How well do first-principles methods describe RbLi2Ga2(BO3)3 (P2/c)?

Volume. Calculations give 11.66 Å³/atom with r2SCAN meta-GGA. Experiment gives 11.69 Å³/atom (296 K, diffraction).